## hexagonal Fe2Mo (P63/mmc, hexagonal)
PBE results
remark: doubtful
density of electronic states g(E) within roughly 0.4 eV on either side of the Fermi level: 1.203 states/eV per atom
largest atomic spin magnetic moment: 1.038 μ_B

## orthorhombic Fe3Co4Ni5 (Pmmm, orthorhombic)
PBE results
density of electronic states g(E) within roughly 0.4 eV on either side of the Fermi level: 0.867 states/eV per atom
spin polarization around the Fermi energy: -53.62 %
largest atomic spin magnetic moment: 2.781 μ_B

## trigonal Pb3Si3C4Ge2 (P3m1, trigonal), ε_[1-100] = -3%, uniaxial
r2SCAN results
density of electronic states g(E) within roughly 0.4 eV on either side of the Fermi level: 0.167 states/eV per atom

## monoclinic Ta6C5 (C2/m, monoclinic)
PBEsol results
density of electronic states g(E) within roughly 0.4 eV on either side of the Fermi level: 0.317 states/eV per atom

## hexagonal Ti3CrW2N6 (P-6, hexagonal)
PBEsol results
remark: doubtful
density of electronic states g(E) within roughly 0.4 eV on either side of the Fermi level: 0.286 states/eV per atom

## trigonal HfTa4NbC6 (P3m1, trigonal), +2.4% axial strain along [11-20] at fixed cross-section
PBEsol results
density of electronic states g(E) within roughly 0.4 eV on either side of the Fermi level: 0.309 states/eV per atom
E_strained − E_unstrained: 11.36 meV atom⁻¹
σ (uniaxial, tension positive): 13.38 GPa

## orthorhombic WMoAsP (Pmm2, orthorhombic), ε_[010] = +4.5%, uniaxial
optB88-vdW results
density of electronic states g(E) within roughly 0.4 eV on either side of the Fermi level: 0.530 states/eV per atom

## trigonal Ge2Au2Te5 (P-3m1, trigonal), P-3m1 ordered phase, 0% dissimilar pairs
PBE results
density of electronic states g(E) within roughly 0.4 eV on either side of the Fermi level: 0.462 states/eV per atom

## trigonal TiMo2NbS8 (P3m1, trigonal), +2% biaxial strain parallel to (0001), zero out-of-plane strain
PBE+D3(BJ) results
density of electronic states g(E) within roughly 0.4 eV on either side of the Fermi level: 0.322 states/eV per atom
E_strained − E_unstrained: 10.10 meV atom⁻¹
average in-plane normal stress (+ tensile, − compressive): 4.744 GPa

## VSnSe4 (P2/m), -3% uniaxial strain along [010]
PBE+rVV10L results
density of electronic states g(E) within roughly 0.4 eV on either side of the Fermi level: 0.543 states/eV per atom
largest atomic spin magnetic moment: 1.024 μ_B

## rhombohedral Al4Hf3C6 (R-3m, rhombohedral), +1.5% (0001) biaxial strain
PBE results
density of electronic states g(E) within roughly 0.4 eV on either side of the Fermi level: 0.144 states/eV per atom

## CoNi (Imma)
LDA results
density of electronic states g(E) within roughly 0.4 eV on either side of the Fermi level: 1.142 states/eV per atom
spin polarization around the Fermi energy: -72.79 %
largest atomic spin magnetic moment: 1.700 μ_B
measured: CoNi (alloy, Fm-3m): ordered moment = 1.8 μB (for Co, neutron diffuse scattering)

## monoclinic TiMo2SnS8 (C2/m, monoclinic), +1.6% (001) biaxial strain
GFN1-xTB (tight binding) results
density of electronic states g(E) within roughly 0.4 eV on either side of the Fermi level: 0.701 states/eV per atom
E_strained − E_unstrained: 2.468 meV atom⁻¹
average in-plane normal stress (+ tensile, − compressive): 1.097 GPa

## orthorhombic MnFe2CoNi8 (Pmm2, orthorhombic), +1.6% biaxial strain parallel to (010), zero out-of-plane strain
PBE results
density of electronic states g(E) within roughly 0.4 eV on either side of the Fermi level: 0.864 states/eV per atom
spin polarization around the Fermi energy: -42.43 %
largest atomic spin magnetic moment: 3.357 μ_B
E_strained − E_unstrained: 7.178 meV atom⁻¹
average in-plane normal stress (+ tensile, − compressive): 6.113 GPa

## rhombohedral Ti8C5 (R-3m, rhombohedral), +1% (0001) biaxial strain
r2SCAN results
density of electronic states g(E) within roughly 0.4 eV on either side of the Fermi level: 0.467 states/eV per atom
E_strained − E_unstrained: 3.303 meV atom⁻¹
average in-plane normal stress (+ tensile, − compressive): 4.212 GPa

## orthorhombic Pt4GeSi3 (Pmc21, orthorhombic), ε_[010] = +2%, uniaxial
r2SCAN results
remark: doubtful: the average over energy may be far from the value at the Fermi level itself, and can even change the other way
density of electronic states g(E) within roughly 0.4 eV on either side of the Fermi level: 0.245 states/eV per atom

## hexagonal FeCoSn2 (P6/mmm, hexagonal)
PBE results
density of electronic states g(E) within roughly 0.4 eV on either side of the Fermi level: 0.860 states/eV per atom
spin polarization around the Fermi energy: -11.58 %
largest atomic spin magnetic moment: 1.970 μ_B

## trigonal TaPBr (P-3m1, trigonal)
LDA results
density of electronic states g(E) within roughly 0.4 eV on either side of the Fermi level: 0.422 states/eV per atom

## Pb3C2Ge (P3m1)
r2SCAN results
density of electronic states g(E) within roughly 0.4 eV on either side of the Fermi level: 0.206 states/eV per atom

## rhombohedral TaNb3S8 (R3m, rhombohedral)
GFN1-xTB (tight binding) results
density of electronic states g(E) within roughly 0.4 eV on either side of the Fermi level: 0.868 states/eV per atom
C11: 121.0 GPa
C12: 42.43 GPa
C13: 18.00 GPa
C33: 153.1 GPa
C44: -15.39 GPa

## monoclinic Ni2Cu3Al (Pm, monoclinic), -1.2% (001) biaxial strain
PBE results
density of electronic states g(E) within roughly 0.4 eV on either side of the Fermi level: 0.735 states/eV per atom
spin polarization around the Fermi energy: -25.28 %
largest atomic spin magnetic moment: 0.368 μ_B
E_strained − E_unstrained: 3.358 meV atom⁻¹
average in-plane normal stress (+ tensile, − compressive): -3.765 GPa

## tetragonal TiTaNbCo9 (P4mm, tetragonal)
PBE results
density of electronic states g(E) within roughly 0.4 eV on either side of the Fermi level: 1.193 states/eV per atom

## monoclinic Zr3CN2 (C2/m, monoclinic)
LDA results
density of electronic states g(E) within roughly 0.4 eV on either side of the Fermi level: 0.279 states/eV per atom

## orthorhombic LiMg14Ti (Amm2, orthorhombic)
revPBE results
density of electronic states g(E) within roughly 0.4 eV on either side of the Fermi level: 0.542 states/eV per atom
spin polarization around the Fermi energy: 6.90 %
largest atomic spin magnetic moment: 1.111 μ_B

## tetragonal pentamolybdenum trisilicide (Mo5Si3) (I4/mcm, tetragonal), in the Ta5Si3 lattice
optB88-vdW results
density of electronic states g(E) within roughly 0.4 eV on either side of the Fermi level: 1.027 states/eV per atom

## monoclinic W3MoSi8 (C2/m, monoclinic), under an applied pressure of 8 GPa
PBE results
density of electronic states g(E) within roughly 0.4 eV on either side of the Fermi level: 0.125 states/eV per atom

## PbSi5C5Sn (P3m1), on the lattice of GeSi5C5Sn
PBEsol results
density of electronic states g(E) within roughly 0.4 eV on either side of the Fermi level: 0.190 states/eV per atom

## orthorhombic Hf3Zr4N7 (Immm, orthorhombic), in the Hf3Ti4N7 lattice
vdW-DF2 results
density of electronic states g(E) within roughly 0.4 eV on either side of the Fermi level: 0.278 states/eV per atom

## rhombohedral Li2Ni3SbO8 (R-3m, rhombohedral), +1.5% (0001) biaxial strain
PBE results
density of electronic states g(E) within roughly 0.4 eV on either side of the Fermi level: 0.392 states/eV per atom
spin polarization around the Fermi energy: 94.71 %
largest atomic spin magnetic moment: 0.768 μ_B

## tetragonal HfZrN2 (P4/nmm, tetragonal), -3.6% biaxial strain parallel to (110), zero out-of-plane strain
PBEsol results
remark: doubtful
density of electronic states g(E) within roughly 0.4 eV on either side of the Fermi level: 0.281 states/eV per atom

## Hf3CoNiSi3 (Amm2), -0.8% biaxial strain in the (001) plane
PBE results
density of electronic states g(E) within roughly 0.4 eV on either side of the Fermi level: 0.588 states/eV per atom
E_strained − E_unstrained: 1.749 meV atom⁻¹
average in-plane normal stress (+ tensile, − compressive): -2.364 GPa

## simple cubic tin
PBE results
density of electronic states g(E) within roughly 0.4 eV on either side of the Fermi level: 0.579 states/eV per atom
highest phonon frequency at q = 0 for the cell used in the calculation: 109.9 cm^-1